Computed values

Within PBEsol, the scandium indium nitride Sc<sub>2</sub>InN<sub>3</sub> (space group #71) (+3% uniaxial strain along [100]) is found to have a calculated direct band gap of 1.528 eV.
Within HSE06, intermetallic Zr<sub>6</sub>RhSn (space group #200) is found to have a formation energy per atom of -0.4 eV/atom.
Within r2SCAN, In<sub>7</sub>P<sub>2</sub>As<sub>2</sub>Sb<sub>3</sub> (space group #119) is found to have a lowest zone-centre optic mode frequency (negative when imaginary) of 31.56 1/cm, a lattice thermal conductivity at 300 K, averaged over x, y and z of 9.959 W/m·K and a directionally averaged lattice thermal conductivity at 300 K without isotope scattering of 9.989 W/m·K.
Within PBEsol, layered hexagonal MoMgN<sub>2</sub> (+1% biaxial strain in the (0001) plane) is found to have a lattice parameter a of 2.926 Å, a c-axis lattice parameter of 10.47 Å, a mass density of 6.344 g/cm³, an average nearest-neighbor distance of 2.127 Å, a min. N–1NN distance of 2.116 Å and a distance from nitrogen to the furthest atom in its first coordination sphere of 2.158 Å. When unstrained MoMgN2 (P63/mmc) is measured, a = 2.924 Å (powder XRD).
Within LAK, GaInPAs (space group #25) is found to have a formation energy per atom of -0.5 eV/atom.
strontium scandate (SrSc<sub>2</sub>O<sub>4</sub>) (space group #227) was studied in r2SCAN (remark: without LO-TO splitting), where its highest Γ-point phonon frequency equals 639 1/cm.
the strontium magnesium oxide SrMgO<sub>2</sub> (space group #129) (on the lattice of BaMgO2) was studied in PBEsol, where its average high-frequency dielectric constant equals 3.717, its static refractive index n(0) averaged over directions equals 1.928 and its birefringence Δn (n<sub>e</sub> − n<sub>o</sub>) equals 0.064.
Within r2SCAN+D3(BJ)+SOC, Mg2RuGa3 (space group R-3m) (-3% biaxial strain in the (0001) plane, other dimensions held) is found to have an electronic density of states near the Fermi level (within about 0.2 eV) of 0.329 states/eV per atom, a strain energy of 22.91 meV per atom and an average in-plane stress (σ<sub>xx</sub> + σ<sub>yy</sub>)/2 (tensile > 0) of -8.254 GPa.
Within LDA, Ni2Te (space group Cmcm) (+1.5% biaxial strain in the (010) plane, other dimensions held) is found to have an electronic density of states near the Fermi level (within about 0.2 eV) of 1.188 states/eV per atom, a strain energy of 3.750 meV per atom and an average in-plane stress (σ<sub>xx</sub> + σ<sub>yy</sub>)/2 (tensile > 0) of 2.198 GPa.
Mo2Ta2C3 (space group C2/m) was studied in r2SCAN, where its mean atomic volume equals 12 Å³/atom.
the lead hafnium titanium oxide Pb<sub>2</sub>HfTiO<sub>6</sub> (space group #44) (at 8 GPa) was studied in PBEsol, where its distance from oxygen to the furthest atom in its first coordination sphere equals 2.078 Å and its volumetric strain equals -5.949 %.
intermetallic La<sub>2</sub>NiSn (space group #160) was studied in OFR2, where its mean atomic volume equals 24 Å³/atom.
the lithium cobalt silicide LiCo<sub>2</sub>Si (space group #225) (on the lattice of LiRh2Si) was studied in HSE06, where its calculated bandgap equals 0.0 eV.
Within r2SCAN, intermetallic Mg<sub>2</sub>RhAl<sub>3</sub> (space group #166) is found to have a formation energy per atom of -0.5 eV/atom.
the magnesium titanium oxide Mg<sub>6</sub>TiO<sub>8</sub> (space group #225) (+1.5% uniaxial strain along [001]) was studied in r2SCAN (remark: without LO-TO splitting), where its highest Γ-point phonon frequency equals 669 1/cm.
the cadmium zinc sulfide CdZn<sub>2</sub>S<sub>3</sub> (space group #186) was studied in r2SCAN (remark: without LO-TO splitting), where its highest Γ-point phonon frequency equals 345 1/cm.
intermetallic ZrTiNbPd (space group #35) was studied in PBEsol, where its calculated bandgap equals 0.0 eV.
Sr6ZrO8 (space group Fm-3m) was studied in DD-PBE0+SOC, where its calculated direct band gap equals 6.431 eV.
Within LDA, BiHgSbF<sub>8</sub> (space group #8) is found to have an effective mass of electrons of 1.51 m0.
Nb5Cr (space group Cmmm) was studied in PBEsol, where its shear sound speed (polycrystalline) equals 1.953 km s⁻¹ and its Debye temperature (elastic) equals 259.2 K.
Within optB88-vdW, Hf<sub>3</sub>Te<sub>2</sub>Se (space group #155) is found to have a lowest zone-centre optic mode frequency (negative when imaginary) of 86.78 1/cm.
Hf2Ru (space group P-3m1) was studied in PBEsol, where its lowest zone-centre optic mode frequency (negative when imaginary) equals 92.09 1/cm.
Cl<sub>3</sub>F (space group #36) was studied in PBEsol+D3, where its mean atomic volume equals 21 Å³/atom.
Within HSE12s, SrNi2As2 (space group I4/mmm) (+1.5% biaxial strain in the (100) plane) (remark: without LO-TO splitting) is found to have a highest Γ-point phonon frequency of 230 1/cm.
ZnAg<sub>2</sub>GeSeTe<sub>3</sub> (space group #8) (on the lattice of Ag2CdGeSeTe3) was studied in PBEsol, where its lowest zone-centre optic mode frequency (negative when imaginary) equals 38.35 1/cm.
Within PBEsol, the barium zirconium tantalum oxide Ba<sub>2</sub>ZrTaO<sub>6</sub> (space group #225) is found to have a bulk resistivity at room temperature of 15 μΩ·cm.
BeLi<sub>2</sub>GeSe<sub>4</sub> (space group #82) was studied in r2SCAN, where its mean atomic volume equals 22 Å³/atom.
Within SCAN, AlAs3BIn (space group Pmn2_1) is found to have a calculated bandgap of 0.7 eV.
Within HSE06, intermetallic La<sub>2</sub>AgCd<sub>3</sub> (space group #187) (at 1.5 GPa) is found to have a mean atomic volume of 26 Å³/atom.
Within HSE06, La<sub>6</sub>As<sub>3</sub>P (space group #8) is found to have an electronic density of states near the Fermi level (within about 0.2 eV) of 0.468 states/eV per atom.
Sn<sub>2</sub>Pb<sub>2</sub>SeS<sub>2</sub>Te (space group #8) was studied in r2SCAN+rVV10 (remark: doubtful), where its harmonic average of the effective mass of holes over crystal directions equals 0.178 m0.
W2NbB2 (space group P4/mbm) was studied in SevenNet-0 (machine-learned potential), where its formation energy per atom equals -0.4 eV/atom.